Compound	Space group	Case	Functional	Result	expt.
Rb2Zn3(SeO3)4	P21/c	-	r²SCAN0	calculated least direct gap 6.77 eV	-
CaC2-type barium dicarbide	-	-	r²SCAN-L	calculated least direct gap 2.41 eV	-
CaTi2O4-type magnesium chromite	-	-	optB86b-vdW	lattice constant a 2.807 Å; lattice constant b 9.554 Å; lattice constant c 9.708 Å	a = 2.851, b = 9.489, c = 9.679 Å (powder, X-ray diffraction, on the paper's own axes)
zabuyelite (dilithium carbonate)	-	-	PET-MAD (a learned potential that was trained on r²SCAN), at its own relaxed structure and not DFT's	volume 9.6 Å³/atom	volume = 9.74 Å³/atom (diffraction)
beta-HfB₂O₅	-	-	DFT-LDA	bulk modulus 247 GPa	bulk modulus = 223 GPa (single crystal, synchrotron single-crystal X-ray diffraction in a diamond anvil cell)
CsCl-type TiFe	-	-	revPBE+D3	elastic constant C33 427 GPa; elastic constant C44 90.9 GPa; elastic constant C66 90.9 GPa	C44 = 74.9 GPa (B2 (CsCl type), ultrasonic resonance and velocity)
LaVI₅O₁₆	P2₁/c, #14	-	B3LYP	magnetic moment 0.04 μB/atom	-
LuNi	Pnma	-	optB86b-vdW	volume 18.2 Å³/atom	-
antiperovskite tetrairon mononitride	-	-	r²SCAN+rVV10	formation energy -0.08 eV/atom	formation enthalpy = -2.5 kcal/mol (298 K)
L12 ScPt₃	Pm-3m, #221	structure relaxed at the r²SCAN level	RPA	cohesive energy 6.26 eV per atom	-
K₂CuNbS₄	Fddd, #70	-	r2SCAN meta-GGA	formation energy -1.25 eV/atom	-
PbCl2-type thorium disulphide	-	-	LAK	lattice constant a 7.363 Å; lattice constant b 4.393 Å; lattice constant c 8.735 Å	a = 7.263, b = 4.267, c = 8.617 Å (diffraction, on the paper's own axes)